Computed values

monoclinic Li2Na2O4Tc (No. 12)
functional: r2SCAN meta-GGA
m_h* at 18° from [101]: 12 m_e

monoclinic C6H8N10 (No. 14)
functional: r2SCAN+rVV10
E_hull: 41 meV/atom
cohesive energy E_c: 4.86 eV atom⁻¹
D_calc: 1.62 g/cm³

WSb2O6 (P21)
functional: r2SCAN meta-GGA
computed min. direct gap (incl. SOC): 2.05 eV
measured: WSb2O6 (P-1): band gap 2.42 eV (nanostructure, UV-vis absorption edge of a suspension)

orthorhombic Rh2Sc6Zn (No. 71)
functional: r2SCAN meta-GGA
imaginary part of the interband dielectric function at 3 eV: 11
imaginary part of the interband dielectric function at 5 eV: 7.7

cubic Ba2O6PuSc (No. 225)
functional: r2SCAN meta-GGA
conduction-band effective mass: 9.20 m_e

rhombohedral B2BaHfO6 (No. 148)
functional: r2SCAN meta-GGA
atomic volume: 13.0 Å³/atom
measured: B2BaHfO6 (R3c): volume 13.00 Å³/atom (295 K, diffraction)

Y4Rh4Ga (C2/m)
functional: r2SCAN meta-GGA
imaginary part of the interband dielectric function at 0.5 eV: 72
imaginary part of the interband dielectric function at 0.75 eV: 43
imaginary part of the interband dielectric function at 1 eV: 32
imaginary part of the interband dielectric function at 1.25 eV: 27
imaginary part of the interband dielectric function at 1.5 eV: 23
imaginary part of the interband dielectric function at 2 eV: 17

tetragonal BaPd2Sr2 (No. 127)
functional: r2SCAN meta-GGA
hyperbolic window width: 0.00 eV
average imaginary part of the interband relative permittivity (800–2500 nm): 27

monoclinic AsBa2GeSb (No. 11)
functional: r2SCAN+rVV10
enthalpy of formation: -0.98 eV atom⁻¹

Sc6AlTe2 (P-62m)
functional: r2SCAN meta-GGA
imaginary part of the interband dielectric function at 0.5 eV: 49
imaginary part of the interband dielectric function at 0.75 eV: 27
imaginary part of the interband dielectric function at 1 eV: 17
imaginary part of the interband dielectric function at 1.25 eV: 21
imaginary part of the interband dielectric function at 1.5 eV: 21
imaginary part of the interband dielectric function at 2 eV: 15

KNF5 (C2/m)
functional: r2SCAN+rVV10
3p orbital population per K atom (occupied states): 6.0
occupied K 3p band centre relative to the VBM: -9.30 eV
2p orbital population per N atom (occupied states): 2.2
occupied N 2p band centre relative to the VBM: -5.83 eV
2p orbital population per F atom (occupied states): 5.1
occupied F 2p band centre relative to the VBM: -2.51 eV

cubic In4La6Pt13 (No. 229)
functional: r2SCAN meta-GGA
imaginary part of the interband dielectric function at 0.5 eV: 50
imaginary part of the interband dielectric function at 0.75 eV: 43
imaginary part of the interband dielectric function at 1 eV: 52
imaginary part of the interband dielectric function at 1.25 eV: 34
imaginary part of the interband dielectric function at 1.5 eV: 22
imaginary part of the interband dielectric function at 2 eV: 17

Sr2IrZn (Amm2)
functional: r2SCAN meta-GGA
density of states at the Fermi level with spin-orbit coupling: 0.48 per eV per atom

orthorhombic As2K2Si (No. 72)
functional: r2SCAN+rVV10
elastic constant C44: 3.6 GPa
elastic constant C55: 12.6 GPa
elastic constant C66: 10.9 GPa

cubic AuS8Zr4 (No. 216)
functional: r2SCAN meta-GGA
bulk modulus: 66 GPa

orthorhombic Ca2Ir2Sn (No. 71)
functional: r2SCAN meta-GGA
electronic DOS at the Fermi energy: 0.43 per eV per atom

orthorhombic AuCaSn2 (No. 63)
functional: r2SCAN meta-GGA
Ca-site V_zz: 0.60 ×10²¹ V/m²
η_Q(Ca): 0.21
size of the Ca NMR quadrupolar coupling C_Q: 0.593 MHz
highest NQR transition frequency for Ca: 0.126 MHz
Sn-site V_zz: 13.2 ×10²¹ V/m²
η_Q(Sn): 0.69

rhombohedral Al2B2CaO7 (No. 167)
functional: r2SCAN shifted to the HSE06 gap
energy at which direct absorption first reaches 1 per micrometre: 6.87 eV
computed offset of the absorption onset above the band gap: 0.28 eV
energy at which direct absorption first reaches 10 per micrometre: 8.33 eV
direct absorption coefficient at 589 nm: 0.00 per μm
ideal solar cell efficiency η (thickness L = 0.5 μm, direct absorption): 0.0 %

LuPtSn (P-62m)
functional: r2SCAN meta-GGA
enthalpy of formation: -1.13 eV atom⁻¹

orthorhombic MgNiTb (No. 63)
functional: r2SCAN meta-GGA
Mg-site V_zz: -1.15 ×10²¹ V/m²
η_Q(Mg): 0.25
size of the Mg NMR quadrupolar coupling C_Q: 5.53 MHz
highest NQR transition frequency for Mg: 1.64 MHz
Ni-site V_zz: 5.84 ×10²¹ V/m²
η_Q(Ni): 0.43

orthorhombic As2LaNi5 (No. 71)
functional: r2SCAN meta-GGA
La-site V_zz: -4.42 ×10²¹ V/m²
η_Q(La): 0.48
size of the La NMR quadrupolar coupling C_Q: 22.0 MHz
highest NQR transition frequency for La: 4.60 MHz
As-site V_zz: -5.72 ×10²¹ V/m²
η_Q(As): 0.78

monoclinic AcH8KN4 (No. 15)
functional: r2SCAN meta-GGA
nearest-neighbour bond length d(N–H): 1.02 angstrom
nearest-neighbour bond length d(Ac–N): 2.58 angstrom
nearest-neighbour bond length d(K–N): 2.88 angstrom

cubic Br8Na6Zn (No. 225)
functional: r2SCAN+rVV10
energy separation between the two highest valence bands: 0.00 eV

monoclinic C14H12N2O5S (No. 4)
functional: HSE06 hybrid DFT
computed VBM–CBM gap: 3.34 eV